{"compound": "Xe", "space_group": "Fm-3m", "system": "at 4 GPa", "method": "HSE06+D3", "unit-cell edge length a [Å]": 5.561, "ρ_calc [g/cm3]": 5.071, "mean nearest-neighbour distance [Å]": 3.932, "minimum Xe–neighbor distance d_min [Å]": 3.932, "experiment": "Xe (fcc, Fm-3m) at ambient pressure: density 3.78 g/cm³"}
{"compound": "ordered Cd₂Se₀.₅S₀.₅Po", "space_group": "C2", "method": "DFT-HSE06", "unit-cell edge length a [Å]": 9.044, "lattice parameter b [Å]": 12.66, "lattice parameter c [Å]": 6.395, "ρ_calc [g/cm3]": 6.280, "mean nearest-neighbour distance [Å]": 2.670}
{"compound": "C6H2Cl2O4", "space_group": "P21/c", "system": "at 6 GPa", "method": "r2SCAN+D3(BJ)", "unit-cell edge length a [Å]": 7.259, "lattice parameter b [Å]": 5.335, "lattice parameter c [Å]": 8.768, "ρ_calc [g/cm3]": 2.467, "mean nearest-neighbour distance [Å]": 1.258, "shortest H–X distance (X in the first shell) [Å]": 1.002, "experiment": "C6H2Cl2O4 (P21/c): a = 7.534 Å (single crystal, 100 K, single-crystal X-ray diffraction, on the paper's own axes)"}
{"compound": "CuMnYP₂", "space_group": "I4̄m2", "method": "DFT-PBEsol", "remark": "not the ground state", "unit-cell edge length a [Å]": 3.804, "lattice parameter c [Å]": 9.906, "ρ_calc [g/cm3]": 6.239, "mean nearest-neighbour distance [Å]": 2.419}
{"compound": "MoCs₂F₅", "space_group": "P4/mmm", "method": "DFT-r2SCAN", "unit-cell edge length a [Å]": 6.638, "lattice parameter c [Å]": 4.151, "ρ_calc [g/cm3]": 4.147, "mean nearest-neighbour distance [Å]": 2.325}
{"compound": "MoV₂O₈", "space_group": "C2/m", "system": "at 8 GPa", "method": "DFT-r2SCAN", "unit-cell edge length a [Å]": 18.93, "lattice parameter b [Å]": 3.670, "lattice parameter c [Å]": 3.786, "ρ_calc [g/cm3]": 4.113, "mean nearest-neighbour distance [Å]": 1.746, "shortest Mo–X distance (X in the first shell) [Å]": 1.835}
{"compound": "NbP₆O₁₂", "space_group": "R3̄", "system": "biaxial ε∥ = +2.4%, (0001) plane", "method": "r2SCAN+D3(BJ)", "unit-cell edge length a [Å]": 10.38, "lattice parameter c [Å]": 9.183, "ρ_calc [g/cm3]": 2.736, "mean nearest-neighbour distance [Å]": 1.632, "shortest P–X distance (X in the first shell) [Å]": 1.593, "d_max from P to its first coordination shell [Å]": 1.653}
{"compound": "CoLa₂MgC", "space_group": "P4/mmm", "system": "at 4 GPa", "method": "DFT-r2SCAN", "unit-cell edge length a [Å]": 5.373, "lattice parameter c [Å]": 3.616, "ρ_calc [g/cm3]": 5.933, "mean nearest-neighbour distance [Å]": 2.446, "shortest Mg–X distance (X in the first shell) [Å]": 3.238, "d_max from Mg to its first coordination shell [Å]": 4.208}
{"compound": "Cu₄Ag₂Ni", "space_group": "R3m", "system": "at 10 GPa", "method": "DFT-r2SCAN", "unit-cell edge length a [Å]": 2.616, "lattice parameter c [Å]": 43.77, "ρ_calc [g/cm3]": 10.15, "mean nearest-neighbour distance [Å]": 2.495, "shortest Ni–X distance (X in the first shell) [Å]": 2.428, "d_max from Ni to its first coordination shell [Å]": 2.649}
{"compound": "Cu2O", "space_group": "Imma", "system": "+0.5% biaxial strain in the (010) plane", "method": "DFT-r2SCAN", "unit-cell edge length a [Å]": 6.652, "lattice parameter b [Å]": 7.467, "lattice parameter c [Å]": 3.167, "ρ_calc [g/cm3]": 6.041, "mean nearest-neighbour distance [Å]": 1.862, "shortest O–X distance (X in the first shell) [Å]": 1.859, "experiment": "unstrained Cu2O (phase not stated): density 6 g/cm³ (cubic crystals)"}
{"compound": "AlFe₃", "space_group": "Fm3̄m", "method": "DFT-PBEsol", "unit-cell edge length a [Å]": 5.662, "ρ_calc [g/cm3]": 7.118, "mean nearest-neighbour distance [Å]": 2.452, "shortest Fe–X distance (X in the first shell) [Å]": 2.452, "d_max from Fe to its first coordination shell [Å]": 2.452, "experiment": "a = 5.792 Å (BiF3 type (D03)), density 6720 kg/m³ (DO3, nominal AlFe3, alloy listed with about 2.5 wt% Cr and 1 wt% Nb)"}
{"compound": "ordered SbAsSe₁.₅Te₁.₅", "space_group": "R3m", "method": "rev-vdW-DF2", "unit-cell edge length a [Å]": 4.065, "lattice parameter c [Å]": 57.91, "ρ_calc [g/cm3]": 6.091, "mean nearest-neighbour distance [Å]": 2.874}
{"compound": "AlBN₂", "space_group": "P2₁/m", "method": "r2SCAN+D3(BJ)", "unit-cell edge length a [Å]": 4.271, "lattice parameter b [Å]": 2.455, "lattice parameter c [Å]": 8.506, "ρ_calc [g/cm3]": 2.473, "mean nearest-neighbour distance [Å]": 1.578, "conventional unit cell angle β [degrees]": 97.81}
{"compound": "C₆H₈N₂O₂", "space_group": "P2₁/c", "method": "r2SCAN+D3(BJ)", "unit-cell edge length a [Å]": 3.961, "lattice parameter b [Å]": 8.890, "lattice parameter c [Å]": 8.812, "ρ_calc [g/cm3]": 1.532, "mean nearest-neighbour distance [Å]": 1.163, "conventional unit cell angle β [degrees]": 101.8, "experiment": "a = 3.997, b = 8.918, c = 8.925 Å (single crystal, 173 K, single-crystal X-ray diffraction, on the paper's own axes)"}
{"compound": "C3H6NSb", "space_group": "C2/c", "system": "at 4 GPa", "method": "r2SCAN+D3(BJ)", "unit-cell edge length a [Å]": 10.24, "lattice parameter b [Å]": 5.898, "lattice parameter c [Å]": 14.83, "ρ_calc [g/cm3]": 2.811, "mean nearest-neighbour distance [Å]": 1.192, "shortest H–X distance (X in the first shell) [Å]": 1.083, "experiment": "C3H6NSb (C2/c): a = 11.313, b = 6.175, c = 16.701 Å (single crystal, 173 K, single-crystal X-ray diffraction, on the paper's own axes)"}
{"compound": "ordered Cd₀.₃₇₅Hg₀.₁₂₅Zn₀.₅Se", "space_group": "R3m", "system": "at 4.5 GPa", "method": "DFT-r2SCAN", "unit-cell edge length a [Å]": 4.061, "lattice parameter c [Å]": 81.03, "ρ_calc [g/cm3]": 6.160, "mean nearest-neighbour distance [Å]": 2.461, "shortest Cd–X distance (X in the first shell) [Å]": 2.567, "d_max from Cd to its first coordination shell [Å]": 2.586}
{"compound": "Ir₆Ti₂B", "space_group": "Fm3̄m", "method": "DFT-r2SCAN", "unit-cell edge length a [Å]": 7.915, "ρ_calc [g/cm3]": 16.88, "mean nearest-neighbour distance [Å]": 2.216}
{"compound": "TiSn3S8", "space_group": "R-3m", "system": "-2% biaxial strain in the (11-20) plane", "method": "DFT-r2SCAN", "unit-cell edge length a [Å]": 7.284, "lattice parameter c [Å]": 17.14, "ρ_calc [g/cm3]": 4.112, "mean nearest-neighbour distance [Å]": 2.495, "shortest Ti–X distance (X in the first shell) [Å]": 2.449, "d_max from Ti to its first coordination shell [Å]": 2.460}
{"compound": "InYb₃C", "space_group": "Pm3̄m", "system": "ε_[111] = -1.5%, uniaxial", "method": "DFT-r2SCAN", "remark": "doubtful: two programs disagree under PBEsol", "unit-cell edge length a [Å]": 4.967, "mean nearest-neighbour distance [Å]": 2.685, "shortest Yb–X distance (X in the first shell) [Å]": 2.484, "d_max from Yb to its first coordination shell [Å]": 2.484}
{"compound": "wolframite TaInO₄", "system": "biaxial ε∥ = -1%, (001) plane", "method": "DFT-HSE06", "unit-cell edge length a [Å]": 4.791, "lattice parameter b [Å]": 5.746, "lattice parameter c [Å]": 5.214, "ρ_calc [g/cm3]": 8.326, "mean nearest-neighbour distance [Å]": 1.958, "shortest O–X distance (X in the first shell) [Å]": 1.885, "experiment": "TaInO4 (wolframite, P2/c): a = 4.826, b = 5.775, c = 5.155 Å (powder XRD, on the paper's own axes)"}
{"compound": "LaFeSi3", "space_group": "I4mm", "method": "DFT-r2SCAN", "unit-cell edge length a [Å]": 4.165, "lattice parameter c [Å]": 9.760, "ρ_calc [g/cm3]": 5.473, "mean nearest-neighbour distance [Å]": 2.421, "shortest Fe–X distance (X in the first shell) [Å]": 2.252, "d_max from Fe to its first coordination shell [Å]": 2.288}
{"compound": "Fe5Co2", "space_group": "C2/m", "system": "-1.5% uniaxial strain along [010]", "method": "DFT-PBEsol", "unit-cell edge length a [Å]": 8.902, "lattice parameter b [Å]": 2.757, "lattice parameter c [Å]": 6.305, "ρ_calc [g/cm3]": 8.612, "mean nearest-neighbour distance [Å]": 2.415, "shortest Fe–X distance (X in the first shell) [Å]": 2.415}
{"compound": "C₁₂H₁₂N₂Te₂", "space_group": "P1̄", "method": "HSE06+D3", "unit-cell edge length a [Å]": 6.778, "lattice parameter b [Å]": 7.723, "lattice parameter c [Å]": 7.708, "ρ_calc [g/cm3]": 2.225, "mean nearest-neighbour distance [Å]": 1.216, "shortest Te–X distance (X in the first shell) [Å]": 2.117}
{"compound": "Ga₄In₃SbAs₆", "space_group": "R3m", "system": "biaxial ε∥ = -1%, (0001) plane", "method": "DFT-r2SCAN", "unit-cell edge length a [Å]": 4.150, "lattice parameter c [Å]": 72.38, "ρ_calc [g/cm3]": 5.513, "mean nearest-neighbour distance [Å]": 2.499, "shortest Sb–X distance (X in the first shell) [Å]": 2.588, "d_max from Sb to its first coordination shell [Å]": 2.821}
{"compound": "ZrRhPdCu", "space_group": "Pmmm", "method": "DFT-r2SCAN", "unit-cell edge length a [Å]": 3.674, "lattice parameter b [Å]": 3.934, "lattice parameter c [Å]": 4.177, "ρ_calc [g/cm3]": 10.01, "mean nearest-neighbour distance [Å]": 2.692}
{"compound": "SnCr₂MnO₆", "space_group": "R3", "method": "DFT-r2SCAN", "unit-cell edge length a [Å]": 5.177, "lattice parameter c [Å]": 13.84, "ρ_calc [g/cm3]": 5.795, "mean nearest-neighbour distance [Å]": 1.996}
{"compound": "ordered Hg₀.₇₅Zn₀.₂₅Se", "space_group": "Amm2", "system": "biaxial ε∥ = +1.5%, (100) plane", "method": "DFT-r2SCAN", "unit-cell edge length a [Å]": 4.205, "lattice parameter b [Å]": 8.701, "lattice parameter c [Å]": 12.35, "ρ_calc [g/cm3]": 7.227, "mean nearest-neighbour distance [Å]": 2.586, "shortest Hg–X distance (X in the first shell) [Å]": 2.659}
{"compound": "monoclinic ferrocene (C₁₀H₁₀Fe)", "system": "at 2 GPa", "method": "r2SCAN+D3(BJ)", "unit-cell edge length a [Å]": 5.429, "lattice parameter b [Å]": 7.765, "lattice parameter c [Å]": 9.443, "ρ_calc [g/cm3]": 1.869, "mean nearest-neighbour distance [Å]": 1.122, "shortest Fe–X distance (X in the first shell) [Å]": 2.022}
{"compound": "MgCa₄Te₅", "space_group": "R3̄m", "system": "at 6 GPa", "method": "DFT-HSE06", "unit-cell edge length a [Å]": 4.276, "lattice parameter c [Å]": 52.59, "ρ_calc [g/cm3]": 4.921, "mean nearest-neighbour distance [Å]": 3.011, "shortest Te–X distance (X in the first shell) [Å]": 2.914, "d_max from Te to its first coordination shell [Å]": 3.071}
{"compound": "C₁₀H₁₂N₂O₄", "space_group": "P1̄", "method": "r2SCAN+D3(BJ)", "unit-cell edge length a [Å]": 4.880, "lattice parameter b [Å]": 6.258, "ρ_calc [g/cm3]": 1.556, "mean nearest-neighbour distance [Å]": 1.132, "experiment": "a = 4.954, b = 6.419, c = 8.418 Å (single crystal, 294 K, single-crystal X-ray diffraction, on the paper's own axes)"}
{"compound": "IrB", "space_group": "Cmcm", "system": "biaxial ε∥ = -1.5%, (010) plane", "method": "DFT-r2SCAN", "unit-cell edge length a [Å]": 3.930, "lattice parameter b [Å]": 5.928, "lattice parameter c [Å]": 3.876, "ρ_calc [g/cm3]": 14.94, "mean nearest-neighbour distance [Å]": 2.107, "shortest B–X distance (X in the first shell) [Å]": 2.107}
{"compound": "SmB₅C", "space_group": "P4mm", "system": "biaxial ε∥ = -0.5%, (001) plane", "method": "DFT-PBEsol", "unit-cell edge length a [Å]": 4.107, "lattice parameter c [Å]": 3.898, "ρ_calc [g/cm3]": 5.464, "mean nearest-neighbour distance [Å]": 1.786, "shortest C–X distance (X in the first shell) [Å]": 1.539, "d_max from C to its first coordination shell [Å]": 1.668}